First-principles data

| Crystal | Symmetry | System | Method | Average volume per atom [Å3/atom] | experimental value |
|---|---|---|---|---|---|
| trigonal Sc$_{2}$InN$_{3}$ | P$\bar{3}$m1, no. 164 | under biaxial strain of -3.6% in the (0001) plane | DFT (PBEsol) | 11.0 | - |
| tetragonal HfZrMoZn | P4mm, no. 99 | - | HISS | 18.6 | - |
| FrLi3S2 | P-3m1 | -2% biaxial strain in the (10-10) plane | DFT (PBEsol) | 31.5 | - |
| wurtzite AlAs | P6$_{3}$mc, no. 186 | - | r2SCAN+D3(BJ) | 22.6 | AlAs (F-43m): volume 22.67 Å³/atom (diffraction) |
| tetragonal Ti$_{4}$IrAg | P4/mmm, no. 123 | - | r2SCAN+SOC | 16.3 | - |
| tetragonal AgGaSe$_{2}$ | P$\bar{4}$m2, no. 115 | - | r2SCAN meta-GGA | 24.8 | AgGaSe2 (I-42d): volume 24.26 Å³/atom (diffraction) |
| monoclinic AgTlSe$_{2}$O$_{8}$ | C2/m, no. 12 | - | r2SCAN meta-GGA | 15.1 | - |
| cubic V$_{4}$FeW$_{3}$ | Im$\bar{3}$m, no. 229 | - | r2SCAN meta-GGA | 13.8 | - |
| CdSiF6 | R-3 | - | HSE06 hybrid DFT | 13.4 | - |
| hexagonal La$_{3}$CuAl$_{3}$Ge$_{2}$ | P$\bar{6}$2m, no. 189 | - | r2SCAN meta-GGA | 22.7 | - |
| hexagonal Ti$_{3}$Pb | P6$_{3}$/mmc, no. 194 | - | HSE12s | 18.2 | - |
| tetragonal ScCuO$_{2}$ | P$\bar{4}$2$_{1}$m, no. 113 | - | r2SCAN+D3(BJ) | 10.8 | ScCuO2 (P63/mmc): volume 12.77 Å³/atom (50 K, diffraction) |
| AuGaSe2 | I-42d | - | vdW-DF3-opt2 | 24.9 | - |
| trigonal TlMgScCl$_{6}$ | P312, no. 149 | - | HSE06 hybrid DFT | 29.6 | - |
| Ca3SiO | Pm-3m | - | SevenNet-l3i5 (machine-learned potential) | 21.1 | Ca3SiO (Pnma): volume 20.98 Å³/atom (diffraction) |
| ZnIn2S2Se2 | P1 | at 8 GPa | r2SCAN+SOC | 22.2 | - |
| tetragonal CaMgAu$_{2}$Si | I$\bar{4}$m2, no. 119 | - | r2SCAN meta-GGA | 20.5 | - |
| NaCaLaF6 | P3 | - | r2SCAN meta-GGA | 13.3 | - |
| Cd3Zn2SeS3Te | Cm | - | r2SCAN meta-GGA | 25.1 | - |
| orthorhombic WRuAg$_{2}$ | Amm2, no. 38 | - | HSE06 hybrid DFT | 16.3 | - |
| cubic EuMgZnAl | F$\bar{4}$3m, no. 216 | under 1.5 GPa pressure | r2SCAN meta-GGA | 21.0 | - |
| ZrSi2-type HfSi$_{2}$ | - | - | r2SCAN+SOC | 16.2 | volume 16.23 Å³/atom (diffraction) |
| tetragonal AuLiCuPSe$_{4}$ | I$\bar{4}$, no. 82 | - | HSEsol | 21.6 | - |
| tetragonal TaPt | P4/mmm, no. 123 | - | BEEF-vdW | 16.6 | - |
| SrMgLa2 | Fm-3m | - | r2SCAN meta-GGA | 37.0 | - |
| tetragonal Ti$_{3}$Fe$_{2}$Ga | P4/mmm, no. 123 | - | DFT (PBEsol) | 13.4 | - |
| cubic Ti$_{6}$Al$_{2}$O | Fm$\bar{3}$m, no. 225 | - | DFT-LDA | 14.2 | - |
| 4H-Ge | - | -2.4% strain applied along the [11$\bar{2}$0] axis | PET-OMat-S (machine-learned potential) | 23.6 | unstrained Ge (Fd-3m): volume 22.63 Å³/atom (diffraction) |
| tetragonal CaMgScAg$_{3}$ | I4/mmm, no. 139 | - | HSE12s | 21.9 | - |
| hexagonal HfTiZn$_{4}$Al$_{2}$ | P$\bar{6}$m2, no. 187 | - | r2SCAN+SOC | 16.0 | - |
| TaV2Ge6 | C222 | - | DFT (PBEsol) | 14.8 | - |
| Sr4PN3 | Cm | - | r2SCAN meta-GGA | 24.8 | - |